{"compound": "rhombohedral CdSnBr6", "space_group": "R-3", "system": "cell parameters taken from CdOsBr6", "method": "DFT-r2SCAN", "calculated minimum direct band gap [eV]": 1.468}
{"compound": "anatase TiO2", "space_group": "I41/amd", "experiment": "smallest direct gap 3.98 eV (anatase, experiment quoted from earlier work)", "method": "MS1", "calculated minimum direct band gap [eV]": 2.921}
{"compound": "BaCd2P2", "space_group": "P-3m1", "system": "+1.5% biaxial strain in the (11-20) plane", "experiment": "unstrained BaCd2P2 (P-3m1): band gap 1.46 eV (powder, photoluminescence)", "method": "DFT-PBEsol", "calculated minimum direct band gap [eV]": 0.610}
{"compound": "orthorhombic CaZrO3", "space_group": "Pnma", "system": "-0.8% uniaxial strain along [010]", "method": "CAM-B3LYP", "calculated minimum direct band gap [eV]": 8.853, "median optical transition energy [eV]": 13.70}
{"compound": "C5H8O3S2", "space_group": "P21/c", "method": "HSE06+D3", "calculated minimum direct band gap [eV]": 4.229}
{"compound": "rhombohedral B2PAs", "space_group": "R3m", "method": "DD-PBE0", "calculated minimum direct band gap [eV]": 3.520}
{"compound": "C4Cl4S3", "space_group": "P-1", "system": "at 1 GPa", "method": "GW (G0W0@PBE)", "calculated minimum direct band gap [eV]": 4.284}
{"compound": "monoclinic C2H6Cd", "space_group": "P21/c", "system": "strained +2.25% in shear between [010] and [100]", "method": "r²SCAN+D3(BJ)", "calculated minimum direct band gap [eV]": 4.200}
{"compound": "CdHgZn3Se5", "space_group": "Imm2", "system": "+3% biaxial strain in the (001) plane", "method": "mBJ", "calculated minimum direct band gap [eV]": 1.743}
{"compound": "orthorhombic Ca3GeO", "space_group": "Imma", "system": "+2% strain applied along the [100] axis", "experiment": "Ca3GeO (Imma): optical gap 0.8 eV (from a Tauc plot for a direct gap, at room temperature, by diffuse reflectance, on a pressed powder)", "method": "DFT-HSE06", "calculated minimum direct band gap [eV]": 0.542, "energy difference ΔE with respect to the unstrained lattice [meV per atom]": 3.169, "uniaxial tensile stress (negative in compression) [GPa]": 2.384}
{"compound": "spinel CdIn2O4", "space_group": "Fd-3m", "system": "at 4 GPa", "method": "mTASK", "calculated minimum direct band gap [eV]": 2.830}
{"compound": "trigonal Ca2AsI", "space_group": "P3m1", "system": "strained +1.12% in shear between [0001] and [1-100]", "method": "r²SCAN+SOC", "calculated minimum direct band gap [eV]": 2.482}
{"compound": "tetragonal lithium metaarsenite", "space_group": "P4/nmm", "method": "DD-RSH-CAM", "calculated minimum direct band gap [eV]": 1.863, "median optical transition energy [eV]": 4.681}
{"compound": "CaSnSb2O8", "space_group": "C2/m", "system": "on the lattice of SrSnSb2O8", "method": "GW (G0W0@r²SCAN)", "calculated minimum direct band gap [eV]": 3.582}
{"compound": "rhombohedral zinc monoselenide", "space_group": "R3m", "system": "biaxially strained by +1.5% in the (0001) plane, cell otherwise fixed", "experiment": "unstrained ZnSe (F-43m): band gap 2.67 eV (300 K, direct)", "method": "DFT-r2SCAN", "calculated minimum direct band gap [eV]": 1.760}
{"compound": "monoclinic ScInAl2O6", "space_group": "Cm", "system": "cell parameters taken from InGaAl2O6", "method": "DFT-HSE06", "calculated minimum direct band gap [eV]": 4.712}
{"compound": "rhombohedral In7As3Sb4", "space_group": "R3", "method": "DFT-HSE06", "calculated minimum direct band gap [eV]": 0.250}
{"compound": "MgGeTeO6", "space_group": "P312", "method": "DFT-HSE06", "calculated minimum direct band gap [eV]": 4.968, "VRH shear modulus G [GPa]": 77.92, "Hill Young's modulus EH [GPa]": 196.8, "elastic modulus C11 [GPa]": 336.5, "elastic modulus C12 [GPa]": 137.3, "elastic modulus C13 [GPa]": 56.46}
{"compound": "triclinic Fe3AlInSi3", "space_group": "P-1", "system": "biaxial ε∥ = +2%, (001) plane", "method": "vdW-DF-C09", "remark": "doubtful: the gap is so narrow that the bands may be crossed or inverted", "calculated minimum direct band gap [eV]": 0.138}
{"compound": "tetragonal silver(I) perrhenate", "space_group": "I41cd", "method": "PBE0", "remark": "doubtful: the cell isn't fully relaxed", "calculated minimum direct band gap [eV]": 5.114, "VRH shear modulus G [GPa]": 5.45, "Hill Young's modulus EH [GPa]": 15.08, "elastic modulus C11 [GPa]": 23.42, "elastic modulus C12 [GPa]": 13.49, "elastic modulus C13 [GPa]": 28.13}
{"compound": "orthorhombic C6H2Cl2N2O", "space_group": "P212121", "system": "cell parameters taken from C6H2Br2N2O", "method": "DD-r²SCANH", "calculated minimum direct band gap [eV]": 4.485}
{"compound": "tetragonal AcInOTe2", "space_group": "P4/nmm", "method": "RS-DDH", "calculated minimum direct band gap [eV]": 1.030}
{"compound": "dolomite-type CdMgC2O6", "method": "HISS", "calculated minimum direct band gap [eV]": 7.571}
{"compound": "orthorhombic Al2Te5", "space_group": "Cmc21", "system": "cell parameters taken from In2Te5", "method": "rev-vdW-DF2", "calculated minimum direct band gap [eV]": 0.929}
{"compound": "triclinic Mg4CdHgS6", "space_group": "P1", "method": "B3LYP", "calculated minimum direct band gap [eV]": 3.366}
{"compound": "trigonal Zn6STe5", "space_group": "P3m1", "system": "biaxial ε∥ = +1.5%, (10-10) plane", "method": "GW (G0W0@PBEsol)", "calculated minimum direct band gap [eV]": 1.167}
{"compound": "trigonal RbCaSbCl6", "space_group": "P312", "method": "MS2", "calculated minimum direct band gap [eV]": 3.784}
{"compound": "orthorhombic RbZnAuTe2", "space_group": "Cmme", "method": "DFT-PBEsol", "calculated minimum direct band gap [eV]": 1.399}
{"compound": "CaSb4", "space_group": "P21/c", "method": "HSE03", "calculated minimum direct band gap [eV]": 0.583}
{"compound": "NaLiGeTeO6", "space_group": "R3", "method": "WC", "calculated minimum direct band gap [eV]": 3.572}
{"compound": "RbLiCuAs", "space_group": "P21/m", "method": "DFT-HSE06", "calculated minimum direct band gap [eV]": 1.692}
{"compound": "orthorhombic ZnSnP14", "space_group": "Pnma", "system": "-3% strain applied along the [010] axis", "experiment": "unstrained ZnSnP14 (Pnma): band gap 1.6 eV", "method": "r²SCAN0", "calculated minimum direct band gap [eV]": 2.708}